First-principles data

Compound, Space group, System, Method, Remark, Result, experimental value
ScTaO4, "I-4m2, No. 119", -, SevenNet-0 (machine-learned potential), -, volume 13.5 Å³ per atom, -
tetragonal HfO2, -, "(100) facet, t_film = 5.3 Å", LDA, -, electron affinity 2.38 eV, HfO2 (phase not stated): electron affinity = 2.5 eV
ordered MgTe0.25Se0.75, "P-43m, No. 215", -, PBE, -, static permittivity 7.5, -
M'-YTaO4, P2/c, "(010) surface, 5.5 Å film", SevenNet-l3i5 (machine-learned potential), -, surface energy 0.54 J/m², -
TiTa3O8, "P2/m, No. 10", -, PET-OMat-S (machine-learned potential), -, shear modulus (Hill average) 102.3 GPa; Young's modulus (Hill average) 265.8 GPa; highest zone-centre vibration of the computed cell 685.3 cm⁻¹; Poisson's ratio (Hill average) 0.299; longitudinal speed of sound in a polycrystal 6.487 km/s; transverse speed of sound in a polycrystal 3.473 km/s, -
ZnGeN2, P3m1, "Al substituting for Zn, 11.1% Al", PBE+D3(BJ), -, theoretical gap between filled and empty levels 0.000 eV, -
LiGeSiN3, "Cm, No. 8", -, LDA, -, volume 10.2 Å³ per atom, -
Ba2PtLiAs2, "Amm2, No. 38", -, vdW-DF2, doubtful, density of states within about 0.4 eV of the Fermi level 0.363 states/eV per atom, -
Bi4Sb2Te9, "Cm, No. 8", -, PBE+D3(BJ), -, lattice constant a 22.60 Å; lattice constant b 4.347 Å; lattice constant c 10.37 Å; density 7.484 g/cm³; mean distance to the nearest neighbour 3.065 Å; β of the conventional cell 104.0 °, -
Ni3C, "R-3c, No. 167", "point defect Mn_Ni, site fraction 1/24", PBEsol, -, density of states within about 0.4 eV of the Fermi level 0.612 states/eV per atom; spin polarisation near the Fermi level -2.02 %; net spin moment of the cell 2.3 μB, -
alpha-Ga2O3, R-3c, "(0001) surface, 4.5 Å film", PBE, doubtful: it includes the strain energy of another functional's geometry, surface energy 1.15 J/m², -
Hf5ZrN6, "C2/m, No. 12", -, PET-OMAD-S (machine-learned potential), -, volume 11.4 Å³ per atom, -
AsP, -, "(11-20)-oriented film, thickness ≈ 9 Å", PBEsol, doubtful: the gap is so narrow that the bands may be crossed or inverted, theoretical smallest direct gap 0.120 eV, -
ordered SnS1.25Te0.75, "Cm, No. 8", "point defect Al_Sn (site 4 of 4), 25% Al substitution", PBE+D3(BJ), -, lattice constant a 25.57 Å; lattice constant b 3.580 Å; lattice constant c 6.585 Å; mean distance from the doped site to its 6 nearest neighbours 2.528 Å; change in volume per atom -4.595 %, -
HfZrSe4, I-4m2, "neutral Hf-on-Zr antisite, 30-atom cell, from the pure elements", TPSS, doubtful: it includes the strain energy of another functional's geometry, defect formation energy 0.10 eV, -
Co2GeSi, P21, "neutral Si vacancy (next to 7 Co, 5 Ge and 1 Si), 32-atom cell, from the pure elements", PBE, doubtful: it includes the strain energy of another functional's geometry, defect formation energy 2.06 eV, -
ordered Ga0.2Al0.8Sb, "Imm2, No. 44", "(100) facet, t_film = 6.5 Å", PBE, doubtful: it includes the strain energy of another functional's geometry, surface energy 0.58 J/m², -
PbSiO3, "Pm-3m, No. 221", "neutral point defect V_O, 40-atom supercell", PBEsol, -, mean outward shift of the defect site's first shell of neighbours 0.109 Å; largest shift of a host atom 0.109 Å, -
Ag3Pt, "Pm-3m, No. 221", "(111) facet, t_film = 4.6 Å", PBE, -, work function 4.88 eV, -
MoGaSi, "P3212, No. 153", "(0001) facet, t_film = 13.2 Å", PBE, -, surface energy 1.96 J/m², -
cotunnite (PbCl2), Pnma, "(010) surface, 6.7 Å film", HSE06@PBE, -, theoretical band gap 3.62 eV, "bulk PbCl2 (orthorhombic, Pnma): band gap = 4.88 eV (298 K)"
zinc-blende AlSb, -, "neutral point defect V_Sb, 32-atom supercell", r²SCAN+D4, doubtful, net spin moment of the cell 1 μB, -
HfSiO4, Cmmm, "(010) surface, 9.7 Å film", HSE06@PBE, -, electron affinity 4.98 eV, -
α-KHF2, -, "point defect O_F, site fraction 1/16", r2SCAN, -, net spin moment of the cell 1 μB, -
PtTe, R-3m, "neutral Pt vacancy, 28-atom cell", PBE, -, density of states within about 0.4 eV of the Fermi level 0.490 states/eV per atom, -
YSc3HfZrO10, "Cm, No. 8", -, r2SCAN, -, volume 14.0 Å³ per atom, -
HfTiGe2Si2, "F222, No. 22", "(110) facet, t_film = 8.7 Å", PBE, -, work function 3.99 eV, -
CoNiZrTiO6, "R3, No. 146", -, LDA, -, largest spin moment on one atom 2.517 μB, -
C54-TiSi2, -, "(010) facet, t_film = 10.2 Å", PBE, -, theoretical band gap 0.00 eV, "bulk TiSi2 (Fddd): band gap = 0 eV (a metal, no gap)"
SiO2, "I41/amd, No. 141", "(100) facet, t_film = 5.3 Å", r2SCAN, -, ionization potential 7.12 eV, SiO2 (amorphous): ionisation energy = 9.4 eV
2H-GaSb, -, "(10-10) facet, t_film = 3.8 Å", PBE, -, surface energy 0.33 J/m², -
pseudobrookite MgTi2O5, -, "(001) facet, t_film = 5.0 Å", revTPSS, -, theoretical band gap 2.89 eV, bulk MgTi2O5 (Cmcm): band gap = 3.6 eV (298 K)